BEEF-vdW run on MnFePt2Ni4 (Pmm2), -1.6% biaxial strain in the (001) plane finished: density of states within about 0.2 eV of the Fermi level = 0.762 states/eV per atom, spin polarisation near the Fermi level = -30.22 %, largest spin moment on one atom = 3.425 μB
PET-OMAD-S (machine-learned potential) run on Ag₃In (I4/mmm, tetragonal), uniaxially strained by +1.6% along [001] finished: volume = 17.8 Å³ per atom; vs experiment: unstrained Ag3In (Pm-3m): volume = 17.79 Å³/atom (diffraction)
GFN1-xTB (tight binding) run on alpha-PbO2-type TiO₂ finished: bulk modulus = 147 GPa; vs experiment: bulk modulus = 258 GPa (powder)
DFT-PBEsol run on V3Ge (Cmcm) finished: density of states within about 0.2 eV of the Fermi level = 0.745 states/eV per atom, shear modulus (Hill average) = 79.32 GPa, Young's modulus (Hill average) = 209.8 GPa, Poisson's ratio (Hill average) = 0.323, longitudinal speed of sound in a polycrystal = 6.506 km/s, transverse speed of sound in a polycrystal = 3.330 km/s
DFT-HSE06 run on Au₂AgZn (P4/mmm, tetragonal) (remark: doubtful: it includes the strain energy of another functional's geometry) finished: formation energy = -0.16 eV per atom
OFR2 run on Zr₂CoNi₃Ge₃ (Amm2, orthorhombic), (001) in-plane biaxial strain of +1% finished: density of states within about 0.2 eV of the Fermi level = 0.693 states/eV per atom
DFT-PBEsol run on KYFeCl₆ (P312, trigonal) finished: formation energy = -1.72 eV per atom
DFT-HSE06 run on Ga₃AlN₃P (Ima2, orthorhombic) finished: calculated band gap = 0.21 eV
r2SCAN+rVV10 run on ordered SnTe₀.₁₂₅S₀.₈₇₅ (Cm, monoclinic) finished: electron effective mass = 0.31 electron masses
DFT-r2SCAN run on Y₂NiAl₄Ge₂ (I4/mmm, tetragonal), (110) in-plane biaxial strain of -3.6% finished: volume = 17.3 Å³ per atom
PBEsol+D3(BJ) run on SrAgTeBr (P4/nmm) finished: volume = 25.6 Å³ per atom
DFT-PBEsol run on Ca₂TiO₄ (P4₁22, tetragonal), uniaxially strained by +1% along [001] finished: hole mass (harmonic mean over directions) = 1.956 m_e, energy relative to the unstrained cell = 0.089 meV/atom, uniaxial stress, positive in tension = 0.405 GPa
DFT-r2SCAN run on NiCu₅Sn₂ (Pmm2, orthorhombic) finished: density of states within about 0.2 eV of the Fermi level = 0.330 states/eV per atom
PET-MAD-S 1.6 (machine-learned potential) run on Lu₆Zn₄CdSi (Cmmm, orthorhombic) finished: volume = 21.2 Å³ per atom
DSH run on ordered GaSi₀.₅Ge₀.₅O₃ (P31m, trigonal), at 6 gigapascals finished: calculated smallest direct gap = 6.555 eV
r2SCAN+D3(BJ) run on C₄N₅Se₃ (P-1, triclinic), (001) in-plane biaxial strain of +2% finished: lattice constant a = 4.360 Å, lattice constant b = 8.753 Å, lattice constant c = 10.03 Å, density = 3.277 g/cm³, mean distance to the nearest neighbour = 1.476 Å, shortest distance from C to its first shell of neighbours = 1.317 Å
r2SCAN+D3(BJ) run on C₇H₄F₂Se (P2₁/m, monoclinic) (remark: doubtful) finished: hole mass (harmonic mean over directions) = 6.238 m_e
DFT-HSE06 run on LaAlP2O6 (R-3m), at 10 GPa finished: volume = 10.8 Å³ per atom
DFT-HSE06 run on CSe2 (P42/mnm), started as P42/mnm finished: calculated band gap = 2.93 eV
DFT-PBEsol run on Rb₃AsS₄ (I-43m, cubic) (remark: without LO-TO splitting) finished: highest zone-center phonon = 376 cm⁻¹
DFT-r2SCAN run on GeO₂ (P2₁/c, monoclinic) (remark: doubtful) finished: hole mass (harmonic mean over directions) = 2.768 m_e
ωB97X run on B7Bi3As2Sb2 (R3m) (remark: doubtful: the k-mesh, or the interpolation on it, may be too coarse) finished: calculated smallest direct gap = 9.148 eV
SevenNet-0+D3(BJ) (machine-learned potential) run on C₁₃H₆F₄O₄Se (P2₁2₁2₁, orthorhombic) finished: volume = 11.1 Å³ per atom
MACE-MPA-0 (machine-learned potential) run on Hf3Ru2Ni (P4/mmm) finished: volume = 16.7 Å³ per atom